First-principles data

With r2SCAN+D3(BJ), we obtain for ZnGeO3 ilmenite a calculated band gap of 3.19 eV. Calculations on AlBN2 (P-4m2) (+1.5% biaxial strain in the (110) plane) with DD-r2SCANH yield a calculated band gap of 5.16 eV. Calculations on BeZn4S4Te (R3m) (-3.6% uniaxial strain along [11-20], other dimensions held) with hybrid DFT (HSE06) yield a calculated band gap of 0.95 eV. As measured, unstrained TeO3 (VF3-type rhombohedral (phase I, beta-TeO3), R-3c) has a band gap of 3.25 eV (powder). Calculations on beta-TeO3 ([0001] axis strained uniaxially by -1.6%) with evGW@r2SCAN yield a calculated band gap of 4.16 eV. With hybrid DFT (HSE06), we obtain for RbSrCO3F (P-6m2) a calculated band gap of 5.96 eV. When unstrained HgS (cinnabar (alpha), P3121) is measured, the band gap is 2.1 eV (direct). Calculations on HgS (No. 59) (fixed HgSe cell) with hybrid DFT (HSE06) yield a calculated band gap of 0.82 eV. With DFT (PBEsol), we obtain for LaScO2 (No. 166) (at a pressure of 12 GPa) a calculated band gap of 0.00 eV. Calculations on ScAg2Ga2 (No. 139) with HSE12s yield a calculated band gap of 0.00 eV.